Computed values

rhombohedral AlSiS (space group R-3m, no. 166) by PBE0 -> calculated smallest direct gap 2.948 eV
rhombohedral La2LuAlS6 (space group R3, no. 146) by MACE-MPA-0 (machine-learned potential) (remark: without LO-TO splitting) -> highest zone-center phonon frequency 344 cm-1
cubic Ca2LaFeO6 (space group Fm-3m, no. 225) by r²SCANh (remark: not the ground state) -> calculated band gap 2.02 eV
TaIr (space group Pnma) by PET-OMat-S (machine-learned potential) -> elastic Debye temperature 302.7 K
MnO (space group F-43m) by r²SCAN+rVV10 -> volume 13.4 Å³/atom; vs expt.: MnO (Fm-3m): volume = 10.97 Å³/atom (diffraction)
tetragonal Sc2ZrZnC (space group P4/mmm, no. 123) by r2SCAN -> volume 18.1 Å³/atom
orthorhombic W3Rh5 (space group Amm2, no. 38) by PET-MAD-S 1.6 (machine-learned potential) -> shear modulus (Hill average) 117.4 GPa, Young's modulus (Hill average) 305.8 GPa, Poisson's ratio (Hill average) 0.302, longitudinal speed of sound in a polycrystal 5.186 km/s, transverse speed of sound in a polycrystal 2.763 km/s, elastic Debye temperature 377.9 K
cubic MgZnIn (space group F-43m, no. 216) by LDA -> lowest optical phonon at the zone centre (negative if imaginary) 152.0 cm⁻¹
monoclinic ordered LiTlS0.5Te1.5 (space group C2, no. 5), -1% isotropic strain within the (001) plane by HSE06 -> lattice constant a 13.72 Å, lattice constant b 6.325 Å, lattice constant c 6.293 Å, density 5.639 g/cm³, mean distance to the nearest neighbour 2.582 Å, shortest distance from Tl to its first shell of neighbours 2.586 Å
tetragonal CaZn2SiAs (space group I4mm, no. 107) by r²SCAN+rVV10 -> formation energy -0.39 eV/atom
tetragonal Sn2PbSi5 (space group P-42m, no. 111) by LDA (remark: without LO-TO splitting) -> highest zone-center phonon frequency 433 cm-1
monoclinic AgZnSO4F (space group C2/c, no. 15) by BEEF-vdW -> mean electron effective mass 0.47 m_e